DFT results

At the HSE06 level, NaLa3Se5 (P63/mcm) shows a calculated band gap of 1.34 eV.
At the HSE06+D3 level, K2PtBr4 (potassium tetrabromoplatinate(II)) (#123) shows a calculated band gap of 2.75 eV.
According to r²SCAN+U, F5FeKRb2 (#44) has a calculated band gap of 1.91 eV.
According to HSE06, 1T-hafnium ditelluride has a calculated band gap of 0.00 eV.
According to HSE06, Li2S4SiZn (#82) has a calculated band gap of 4.42 eV. In the lab, Li2S4SiZn (orthorhombic) shows a band gap of 3.9 eV.
According to HSE06, chalcopyrite N2NaP (#122) has a calculated band gap of 6.16 eV.
According to HSE06, Al2SSe2 (#44) has a calculated band gap of 3.18 eV.
At the HSE06 level, chalcopyrite copper indium telluride shows a calculated band gap of 0.97 eV. In experiments on CuInTe2 (I-42d), the band gap is 0.97 eV (single crystal, 300 K, direct, n-type, In-annealed, optical absorption).
According to PBE, AgF7Hg (#15) has a calculated band gap of 0.85 eV.
At the r2SCAN level, BaThO3 (barium thorate) (#167) shows a calculated band gap of 4.42 eV.
At the r2SCAN level, AuSnF8 (P-1) (no spin) shows a calculated band gap of 0.44 eV.
According to HSE06, PbS2O7 (lead pyrosulfate) (#2) has a calculated band gap of 6.48 eV.
At the HSE06 level, BiO2 (bismuth dioxide) (#88) shows a calculated band gap of 2.01 eV. As measured, BiO2 (C2/c) has an optical gap of 2.0 eV (at an unstated temperature).
At the r²SCAN+U level, MgNiO6Tc2 (#146) shows a calculated band gap of 1.65 eV.
According to HSE06, HgSe2Sr (#26) has a calculated band gap of 1.59 eV.
According to r2SCAN, Cr4CuS8V (#156) has a calculated band gap of 0.41 eV.